Simulation summary

NaVF3 in Cc by r2SCAN+U → formation energy -2.9 eV per atom
RbAgPO4 in P2/c by DFT (r2SCAN) → formation energy -1.8 eV per atom
gadolinium oxyfluoride in Pnma by DFT (r2SCAN) → formation energy -4.1 eV per atom; vs lab value: GdOF (R-3m): formation enthalpy -1201 kJ/mol, or -4.148 eV/atom (powder, 298 K, oxide melt drop solution calorimetry)
Rb2KFeF5 in Fmmm by r2SCAN+U → formation energy -2.8 eV per atom
Bi2Hf5S13 in R-3m by r2SCAN+rVV10 → formation energy -1.4 eV per atom
Li2TiGeO5 in P-1 by DFT (r2SCAN) → formation energy -2.5 eV per atom
KZn2Sb2 in P-3m1 by DFT (r2SCAN) → formation energy -0.3 eV per atom
GdAuGe in P-6m2 by DFT (r2SCAN) → formation energy -0.9 eV per atom
Yb2Zn3Ge3 in C2/m by DFT (r2SCAN) → formation energy -0.5 eV per atom
molybdenum mononitride in P6_3/mmc by DFT (r2SCAN) → formation energy -0.5 eV per atom; vs lab value: MoN (phase not stated): formation enthalpy -70 kJ/mol
K2CuAlSb2 in Pmma, no spin by DFT (PBE) → formation energy -0.3 eV per atom
CeCo2Ni2Si in Cccm by DFT (r2SCAN) → formation energy -0.4 eV per atom
Rb2ScF5 in P4/mmm by DFT (r2SCAN) → formation energy -3.7 eV per atom
GeB2O3F2 in P31m by DFT (r2SCAN) → formation energy -2.4 eV per atom
MnVO4 in P2_1/m by DFT (PBE) → formation energy -2.0 eV per atom
Th3Zr2Pt5Sn5 in C2 by DFT (r2SCAN) → formation energy -1.1 eV per atom
CsCoI4 in P-1 by r2SCAN+U+rVV10 → formation energy -0.7 eV per atom
LiNi3Si in R3m by DFT (r2SCAN) → formation energy -0.3 eV per atom
Li5Fe3F12 in P1 by r2SCAN+U → formation energy -2.9 eV per atom
RbAg2VS4 in P2 by r2SCAN+rVV10 → formation energy -0.8 eV per atom
LiSbS2 in C2/c by DFT (r2SCAN) → formation energy -0.8 eV per atom
antiperovskite Ca3PN in Pnma by DFT (PBE) → formation energy -1.1 eV per atom
Sr2AuNbO6 in P2_1/c by DFT (r2SCAN) → formation energy -2.3 eV per atom
K2NiF5 in Immm by r2SCAN+U → formation energy -2.5 eV per atom